## CdO (Fm-3m)
r²SCAN results
longitudinal speed of sound: 5.19 km/s
transverse speed of sound: 2.56 km/s
Debye temperature: 363 K
lab value: Debye temperature = 255 K (NaCl type, 298 K, diffraction, X-ray Debye-Waller factors)

## LaNi12B6 (Cmc21)
r2SCAN+D3 results
longitudinal speed of sound: 6.67 km/s
transverse speed of sound: 3.64 km/s
Debye temperature: 561 K

## NiLuC₂ (Amm2)
vdW-DF3-opt2 results
longitudinal speed of sound: 5.78 km/s
transverse speed of sound: 3.34 km/s
Debye temperature: 486 K
lab value: NiLuC2 (monoclinic CDW superstructure, Cm): Debye temperature = 500 K (single crystal, calorimetric, low temperature specific heat)

## B1 zirconium(IV) carbide
r2SCAN+D3 results
longitudinal speed of sound: 8.42 km/s
transverse speed of sound: 5.15 km/s
Debye temperature: 721 K
lab value: longitudinal speed of sound = 8.24 km/s (298 K), Debye temperature = 700 K (from elastic constants, per gram-atom basis, average or preferred value)